First-principles data

ordered GeS₀.₅Se₀.₅ (space group Pmc2₁), sheet, 1-layer | DFT-PBEsol | ionization potential (IP): 4.68 eV [experimental value: GeS0.5Se0.5 (alloy, Pnma): ionisation energy = 5.6 eV (XPS)]
zinc blende CdS(110) surface (space group F4̄3m), film thickness 8.3 Å | HSEsol | ionization potential (IP): 6.71 eV [experimental value: CdS (phase not stated): ionisation energy = 6.7 eV (single crystal, (110) face, 1x1 surface)]
BiSbSe₂Te (space group C2/m), sheet, 2-layer | PBE+D3(BJ) | ionization potential (IP): 5.25 eV
Sr3As4 (space group Fdd2), (010) surface, 13.3 Å film | PBE+D3(BJ) | ionization potential (IP): 3.36 eV
HfZr₂S₆(101̄0) surface (space group P3̄m1), film thickness 8.1 Å | SCAN | ionization potential (IP): 6.77 eV
ordered In₀.₅Ga₀.₅Te (space group P6₃mc), sheet, 2-layer | DFT (LDA) (remark: doubtful) | ionization potential (IP): 5.10 eV
CdHgTe2 (space group P3m1), (11-20) surface, 9.2 Å film | DFT-PBEsol | ionization potential (IP): 5.21 eV
cubic GaN(110) surface, film thickness 11.1 Å | DFT-r2SCAN | ionization potential (IP): 5.92 eV [experimental value: GaN (P63mc): ionisation energy = 7.5 eV (p-type; sum of electron affinity and band gap)]
WSTe (space group R3m), sheet, 1-layer | DFT-HSE06 (remark: doubtful) | ionization potential (IP): 4.74 eV
ordered Sc₀.₅Al₀.₅N(110) surface (space group P4/mmm), film thickness 8.6 Å | DFT-HSE06 | ionization potential (IP): 4.25 eV
ordered Si₀.₇₅Ge₀.₂₅(010) surface (space group Cc), 10.0 Å layer with hydrogen surface passivation | DFT-PBEsol | ionization potential (IP): 4.12 eV
CdZn₂S₂Se(100) surface (space group I4̄m2), film thickness 7.9 Å | DFT-PBEsol | ionization potential (IP): 5.82 eV
GaAlNP(112̄0) surface (space group P3m1), film thickness 3.5 Å | DFT-HSE06 | ionization potential (IP): 6.29 eV
InSb, (110) film, t ≈ 9 Å, outermost Sb atoms replaced with P | DFT-PBE | ionization potential (IP): 4.85 eV
LiCuS(101) surface (space group P4₂/mmc), film thickness 12.7 Å | DFT-r2SCAN | ionization potential (IP): 3.60 eV
Cd4ZnS3Se2 (space group Imm2), (100) surface, 8.2 Å film | DFT-r2SCAN | ionization potential (IP): 6.17 eV
ordered PtSe₁.₅S₀.₅, sheet | DFT-PBE (remark: doubtful) | ionization potential (IP): 5.93 eV
MoSeTe (space group P6₃mc), sheet, 1-layer | PBE+D3(BJ) (remark: doubtful) | ionization potential (IP): 5.47 eV
VOCl (space group Pmmn), sheet, 1-layer | DFT-r2SCAN | ionization potential (IP): 5.59 eV
bulk Janus 3R-MoSSe, sheet, 3-layer | DFT-r2SCAN (remark: doubtful) | ionization potential (IP): 5.97 eV
PbCO₃, (010) film, thickness: approx. 8 Å | WC | ionization potential (IP): 6.82 eV
rutile (TiO₂), (110) surface plane, film thickness 9.7 Å | DFT-PBE | ionization potential (IP): 7.33 eV [experimental value: ionisation energy = 8 eV ((110) face)]
Ga4TeSe2S (space group P2/m), sheet, 1 layer | HSE06@PBE (remark: doubtful) | ionization potential (IP): 6.01 eV
ThTe₂I₂ (space group C2/m), sheet, 2-layer | r²SCAN+rVV10 | ionization potential (IP): 5.66 eV
alpha-Ga₂O₃(0001) surface (space group R3̄c), film thickness 6.8 Å | HSE06@PBE | ionization potential (IP): 8.40 eV
MnReS4 (space group P-1), sheet, 2 layers | PBE+D3(BJ) (remark: doubtful) | ionization potential (IP): 5.66 eV
GeSnSTe(112̄0) surface (space group R3m), film thickness 8.3 Å | SCAN | ionization potential (IP): 4.99 eV
Li₂GeO₃(100) surface (space group Cmc2₁), film thickness 4.8 Å | DFT-PBE | ionization potential (IP): 6.04 eV
antifluorite Na₂Se(110) surface (space group Fm3̄m), film thickness 4.8 Å | DFT-PBE | ionization potential (IP): 4.37 eV
monoclinic AlNbO₄(001) surface (space group C2/m), film thickness 6.2 Å | DFT-PBEsol | ionization potential (IP): 6.89 eV
YAlN₂(112̄0) surface (space group R3̄m), film thickness 9.6 Å | DFT (LDA) | ionization potential (IP): 3.57 eV
Al₂CS(112̄0) surface (space group R3m), film thickness 6.8 Å | DFT-PBEsol | ionization potential (IP): 4.22 eV